Computed values

Formula & Space group & measured & Functional & Computed band gap [eV] \\
\hline
monoclinic K2TeBr6 & P21/c & optical gap 2.17 eV (optical) & DD-r2SCANH with spin-orbit coupling & 3.38 \\
trigonal BaCdAsH & P3m1 & - & DFT-HSE06 & 1.69 \\